First-principles data

According to r²SCAN, α-Zn2SiO4 has a volume of 12.4 Å³ per atom. Measurements on it find a volume of 12.46 Å³/atom (diffraction).
At the r2SCAN+rVV10 level, YC (space group C2/m) shows a formation energy of -0.37 eV per atom.
According to HSEsol, LaAlN2 (space group P21/c) has a calculated least direct gap of 3.71 eV, a calculated band gap with spin-orbit coupling of 3.55 eV, a density of 5.62 g/cm³ and an energy above competing phases of 69 meV/atom.
At the r²SCAN level, Sn2Ge (space group P42/ncm) shows a magnetic moment of 0.00 μB per atom.
At the a learned potential, on a structure that the potential relaxed and DFT didn't level, RuRh3AgP12 (space group R-3) shows a volume by a learned potential, on a structure that it relaxed and DFT didn't of 15.08 Å³ per atom, a formation energy by a learned potential, on a structure that it relaxed and DFT didn't of -0.528 eV per atom and an energy above rivals by a learned potential, on a structure that it relaxed and DFT didn't of 69 meV per atom.
At the r²SCAN level, Ti8C5 (space group R-3m) shows a logarithmic mean energy of the phonons that couple of 38.9 meV and a product of λ and the phonons' mean square energy in r2SCAN of 399 meV².
According to r²SCAN, the (110) face of TiGeF6 (space group Cc) has a surface energy of 0.15 J/m².
At the r²SCAN level, BeCO3 (space group P4122) shows a density of 2.27 g/cm³, an energy above competing phases of -50 meV/atom and a cohesive energy of 6.05 eV/atom.